## HfZrO₄ (Pmmn, no. 59), +1.6% biaxial strain parallel to (001)
MACE-MPA-0 (machine-learned potential) results
volume: 11.8 Å³ per atom

## Fe₄N (Pm-3m, no. 221)
PET-OMat-S (machine-learned potential) results
bulk modulus: 126 GPa
measured: bulk modulus 144.4 GPa (cubic, powder, 300 K, synchrotron XRD in diamond anvil cell)

## La₂Co₃Cu₃ (Pmmm, no. 47)
RPBE results
remark: doubtful
density of states within about 0.2 eV of the Fermi level: 0.623 states/eV per atom

## CuO (P4/nmm, no. 129)
DFT-LDA results
formation energy: -0.56 eV per atom
measured: CuO (C2/c): formation enthalpy -155.85 kJ/mol, or -0.80764 eV/atom (298 K)